rocksalt ZnO (Fm-3m)
functional: rVV10
volume: 10.3 Å^3/atom
lab value: ZnO (P63mc): volume = 11.90 Å³/atom (293 K, diffraction)

GaBP2 (P-4m2), +1.6% uniaxial strain along [100]
functional: LDA
volume: 15.5 Å^3/atom